formula; space group; system; method; remark; result; experimental value
Al3PSb2; P3m1, trigonal; under uniaxial strain of -0.8% in the [0001] direction; GGA-PBEsol; without LO-TO splitting; maximum zone-center phonon frequency (no LO-TO splitting) 431 cm-1; -
Mn8BC3; P422, tetragonal; -; GGA-PBEsol; -; mean atomic volume 8.3 Å³ per atom; -
ZrHfBa2Si2O10; P-1, triclinic; -; r²SCAN; -; mean atomic volume 13.7 Å³ per atom; -
barium hexafluorozirconate; Cmme, orthorhombic; (001) biaxial strain, ε = +3%; HSE06; -; calculated E_gap 8.61 eV; -
Pb3Mg2; R-3m, rhombohedral; +3.6% shear, axes [0001] and [11-20]; EAM (force field); without LO-TO splitting; maximum zone-center phonon frequency (no LO-TO splitting) 189 cm-1; -
Hg4Se3S; Amm2; -1.5% uniaxial strain along [010]; GGA-PBEsol; without LO-TO splitting; maximum zone-center phonon frequency (no LO-TO splitting) 239 cm-1; -
Ge2As2Te5; P-3m1, trigonal; -; rVV10; without LO-TO splitting; maximum zone-center phonon frequency (no LO-TO splitting) 176 cm-1; -
Ga5CuTe8; P-42m, tetragonal; -; ωB97X; -; calculated E_gap 5.22 eV; -
BaTa2As2O11; R-3m; -; GGA-PBEsol; -; "minimum optical phonon frequency ω_min at the Γ point (imaginary modes negative) -72.16 cm-1; average high-frequency dielectric constant 3.953; isotropically averaged refractive index n(λ → ∞) 1.988; n_e − n_o -0.104"; -
ordered GaP0.25Sb0.75; Cm, monoclinic; (001) biaxial strain, ε = -1.6%; CHGNet 0.3.0 (machine-learned potential); -; "strain energy 1.747 meV per atom; average in-plane stress (tensile positive) -0.659 GPa"; -
Ta3InB; Pm-3m; -; LDA; -; formation energy from the elements 0.03 eV/atom; -
Hf3Ru2Ir; P4/mmm; -; HSE06; -; calculated E_gap 0.00 eV; -
PNO; Cc; -; r²SCAN; without LO-TO splitting; maximum zone-center phonon frequency (no LO-TO splitting) 1310 cm-1; -
Ge4RuP4; P1, triclinic; (001)-plane biaxial strain: +3%, cell clamped out of plane; GGA-PBEsol; -; minimum optical phonon frequency ω_min at the Γ point (imaginary modes negative) 125.7 cm-1; -
GaAlP2; P3m1; -; GGA-PBEsol; without LO-TO splitting; maximum zone-center phonon frequency (no LO-TO splitting) 436 cm-1; -
ordered InSe0.75S0.25; Pm, monoclinic; -; r²SCAN+D3(BJ); -; "avg. distance from S to its 3 NNs 2.543 Å; avg. distance from Se to its 3 NNs 2.638 Å"; -
AgCuCdGeS4; I-4; -; GGA-PBEsol; -; electron band mass 0.07 m_e; -
Ca2SrBaGe2; Pmn21, orthorhombic; -; GGA-PBEsol; -; bulk modulus B_0 34 GPa; -
NiZr3; P4/mmm, tetragonal; -; MACE-MPA-0 (machine-learned potential); -; "second-order elastic constant C44 46.10 GPa; ν (Hill average) 0.355; longitudinal wave speed c_L in a polycrystal 4.699 km/s; polycrystalline transverse sound velocity 2.225 km/s; θ_D from elastic constants 275.4 K"; -
PdPt2Rh; P4/mmm, tetragonal; -; GGA-PBEsol; -; θ_D from elastic constants 311.1 K; -
lutetium monosilicide; Cmcm, orthorhombic; in the unit cell of ScSi; GGA-PBEsol; -; ρ(300 K) 15.8 μΩ·cm; unstrained LuSi (Cmcm): resistivity 77 μΩ cm (298 K)
Rb2MnGeS4; I-42m; -; GGA-PBEsol; -; "polycrystalline transverse sound velocity 1.991 km/s; θ_D from elastic constants 226.6 K"; -
Co2IrLa; C2/m, monoclinic; -; optB86b-vdW; doubtful: it includes the strain energy of another functional's geometry; formation energy from the elements -0.21 eV/atom; -
Li2KCsTe2; P4mm, tetragonal; -; HSE06; -; electron band mass 0.27 m_e; -
TaIrSn; F-43m; -; AM05; -; formation energy from the elements -0.49 eV/atom; -
ZrHf2GeO8; C222, orthorhombic; -; evGW0@PBEsol; -; calculated lowest direct band-gap energy E_dir 6.045 eV; -
PtPdNbTi3; I4/mmm, tetragonal; -; r²SCAN; doubtful: the cell and its end members may not have kept one structure; energy relative to the composition-weighted average of Ti3NbPd2 and Ti3NbPt2 in their P4/mmm forms -17.52 meV per atom; -
pyrite-type titanium dioxide; -; -; GGA-PBEsol; -; mean atomic volume 9.5 Å³ per atom; TiO2 (P42/mnm): volume 10.38 Å³/atom (diffraction)
Pd6AgAu3In2; Cm; -; GGA-PBEsol; -; θ_D from elastic constants 261.1 K; -
Si2CGe; P3m1, trigonal; -; r²SCAN+SOC; -; mean atomic volume 15.2 Å³ per atom; -
ordered Sn0.5Si0.125Ge0.375; Pmm2, orthorhombic; +2.25% shear, axes [001] and [100]; GFN1-xTB (tight binding); -; minimum optical phonon frequency ω_min at the Γ point (imaginary modes negative) 14.76 cm-1; -
Sn5GeSi4C2; Cm; -2% biaxial strain in the (001) plane; HSEsol; -; mean atomic volume 20.5 Å³ per atom; -